* defect chalcopyrite HgIn2Te4: r2SCAN+D4 V/N 36 Å³/atom [observed: volume 33.81 Å³/atom (diffraction)]
* monoclinic Li2In2SiS6 (Cc), structure from r2SCAN relaxation: G₀W₀@r2SCAN calculated direct gap Eg^dir 3.89 eV [observed: band gap 3.61 eV (powder)]
* phenakite-type FLiBe: DFT (PBE) V/N 11 Å³/atom [observed: volume 10.82 Å³/atom (diffraction)]
* Tl3PS4 (Pnma): LAK formation energy from the elements -0.6 eV atom⁻¹